scheelite-type barium tungstate (space group I41/a) was studied in GGA-PBEsol, where its computed band gap equals 4.43 eV. Within MACE-MPA-0 (machine-learned potential), TiNiSi (space group P4/nmm) is found to have a volume of 13.4 Å³/atom. Measurements on TiNiSi (Pnma) find a volume of 13.19 Å³/atom (diffraction). TiSi (titanium monosilicide) (space group Cmmm) was studied in GGA-PBE, where its lattice constant a equals 3.659 Å, its lattice constant b equals 4.193 Å and its lattice constant c equals 3.812 Å. the B4N2PAs (11-20) surface (space group P3m1) (5.9 Å film) was studied in GGA-PBE (remark: doubtful: the cells may differ in a second way, such as a distortion that only some of them made, so their differences needn't come from the stated change), where its electron affinity equals 3.94 eV. the SnGe2 (11-20) surface (space group P3m1) (6.4 Å film, hydrogen-capped) was studied in GGA-PBE, where its electron affinity equals 3.78 eV. Within LDA, the SrSnP (1 0 0) surface (space group P4/nmm) (10.8 Å film) is found to have a density of states within about 0.2 eV of the Fermi level of 0.327 states/eV per atom. Within LDA, the (10-10) surface of NbSiC2 (space group P63mc) (5.5 Å film) is found to have a mean distance to the nearest neighbour of 1.871 Å, a distance between the film's outermost nuclei of 5.136 Å and a shortest distance between two atoms of 1.800 Å. Within GFN1-xTB (tight binding), a N dopant on a C site in Si3CGe2 (space group I-4m2) (1 in 5) is found to have a density of states within about 0.4 eV of the Fermi level of 0.188 states/eV per atom. The (010) surface of Ge2BiSbTe5 (space group Cm) (6.1 Å film) was studied in MACE-MPA-0 (machine-learned potential), where its surface energy equals 0.08 J/m2. Within PET-OMAD-S (machine-learned potential), the GaAl3N4 (11-20) surface (space group P3m1) (7.8 Å film) is found to have a surface energy of 2.22 J/m2. A Te dopant on an I site in Hg2AsI (space group R3m) (1 in 7) was studied in PET-MAD-S 1.6 (machine-learned potential), where its substitution energy equals 0.20 eV. Within r2SCAN+SOC, the HfTi3 (1 1 0) surface (space group P4/mmm) (8.5 Å film) (remark: doubtful: it includes the strain energy of another functional's geometry) is found to have a surface energy of 1.69 J/m2. Ga4Al2P3N3 (space group C222) was studied in r²SCAN, where its highest zone-centre vibration of the computed cell equals 609.6 cm⁻¹ and its energy of mixing from Ga2AlN3 and Ga2AlP3 in the I-4m2 structure equals 191.8 meV/atom. A 2D sheet of tungstenite (tungsten disulfide) (space group P63/mmc) (2 layers) was studied in LDA, where its ionization energy equals 5.58 eV. Experimentally, WS2 (R3m) has an ionisation energy of 5.74 eV (film, 1 layer). Within GGA-PBE, Bi2O2Se (bismuth oxyselenide) (space group I4/mmm) is found to have a computed widest gap near the Fermi level of 0.256 eV and a computed gap between filled and empty levels of 0.256 eV. Within r²SCAN, a neutral vanadium vacancy (site 2 of 3) in TaVN2 (space group P3) (36-atom cell) is found to have a mean outward shift of the defect site's first shell of neighbours of 0.072 Å and a largest shift of a host atom of 0.092 Å.